GeSiO4 (C2) by GGA-PBE -> lattice parameter a 5.169 Å, lattice constant b 8.802 Å, c-axis length 8.530 Å, ρ 2.823 g/cm³, average nearest-neighbor distance 1.665 Å, ∠(a, c) of the conventional cell 92.81 deg
cubic strontium titanium oxide (SrTiO3) (Pm-3m), at 20 GPa by SevenNet-l3i5 (machine-learned potential) -> volume 11.2 Å³ per atom [measured: SrTiO3 (Pm-3m) at ambient pressure: volume 11.91 Å³/atom (diffraction)]
rhombohedral In4NP3 (R3m), -3% uniaxial strain along [1-100], other dimensions held by MACE-MPA-0+D3(BJ) (machine-learned potential) -> energy relative to the unstrained structure 7.988 meV/atom, uniaxial normal stress (compression negative) -3.751 GPa
cubic CuAlCr4S8 (F-43m), +1.5% biaxial strain in the (001) plane, other dimensions held by GGA-PBE (remark: without LO-TO splitting) -> highest Γ-point phonon frequency 377 cm^-1
LiRh (P-6m2), -3% biaxial strain in the (0001) plane, other dimensions held by GGA-PBEsol -> density of states N(E) averaged over approximately EF ± 0.2 eV 0.657 states/eV per atom, average electron speed at the Fermi level 4.920 10⁵ m/s, energy relative to the unstrained structure 36.00 meV/atom, half-trace of the in-plane stress tensor (compression negative) -15.83 GPa
orthorhombic PtIr2Al6 (Pmmm), -0.5% biaxial strain in the (001) plane by PET-OMAD-S (machine-learned potential) -> energy relative to the unstrained structure 0.958 meV/atom, half-trace of the in-plane stress tensor (compression negative) -1.835 GPa
AlLaFe2O6 (R3) by GGA-PBE -> CBM effective mass 2.32 m₀
orthorhombic BeGeCTe (I212121), -2.4% uniaxial strain along [100] by r²SCAN -> longest center-to-vertex distance in the Te coordination polyhedron 2.592 Å, mean transverse normal strain 0.843 %
rutile-type zirconium oxide by rigid-ion Morse (force field) -> bulk modulus 264 GPa [measured: ZrO2 (ZrO2 type, 7-coordinated, P21/c): bulk modulus 210 GPa]
orthorhombic SnGe9 (Imm2), -3% biaxial strain in the (100) plane by MACE-MPA-0 (machine-learned potential) -> energy relative to the unstrained structure 19.51 meV/atom, half-trace of the in-plane stress tensor (compression negative) -4.356 GPa
AuCrSe2 (P-3m1) by r2SCAN+rVV10 -> density of states N(E) averaged over approximately EF ± 0.2 eV 0.220 states/eV per atom, average electron speed at the Fermi level 4.123 10⁵ m/s, degree of spin polarisation around EF 39.68 %, largest local spin magnetic moment μ_spin 3.369 μ_B
monoclinic YInGa4N6 (Cm), +2.4% biaxial strain in the (010) plane by HSE06@PBE -> calculated E_gap 2.24 eV